First-principles data

triclinic Ca4Fe9O17 in P1, #1 by r2SCAN+U+rVV10 → volume 11.7 Å³/atom
MnCo3Ga2 in Cmmm by r2SCAN → volume 11.8 Å³/atom
tetragonal Be4NaPt5 in P4/mmm, #123 by r2SCAN → volume 12.6 Å³/atom
orthorhombic Br3Cs in Pnma, #62 by r2SCAN → volume 40.4 Å³/atom
orthorhombic B4Mn2Mo3Ti in Amm2, #38 by r2SCAN → volume 10.7 Å³/atom
tetragonal Ba2HfS4 in I4/mmm, #139 by r2SCAN → volume 27.7 Å³/atom
tetragonal GePd2 in I4/mmm, #139 by r2SCAN → volume 16.4 Å³/atom
orthorhombic MgS3Sc2 in Immm, #71 by r2SCAN → volume 17.7 Å³/atom
orthorhombic AlSi2Y2 in Immm, #71 by r2SCAN → volume 20.4 Å³/atom; vs measured: volume = 20.17 Å³/atom (diffraction)
trigonal AlO3Si in P-31m, #162 by r2SCAN → volume 10.7 Å³/atom
rhombohedral OY3 in R-3c, #167 by r2SCAN+rVV10 → volume 23.1 Å³/atom
hexagonal IrMg3 in P63/mmc, #194 by r2SCAN → volume 18.3 Å³/atom; vs measured: volume = 18.43 Å³/atom (diffraction)
orthorhombic CdMg2Se2Te in Cmc21, #36 by r2SCAN+rVV10 → volume 28.9 Å³/atom
CaZnOS in P63mc by r2SCAN → volume 17.3 Å³/atom
orthorhombic ordered Zr4.5Ti0.5In in Pmmm, #47 by PBEsol → volume 21.4 Å³/atom
hexagonal Ag2CaZn3 in P6/mmm, #191 by r2SCAN → volume 18.4 Å³/atom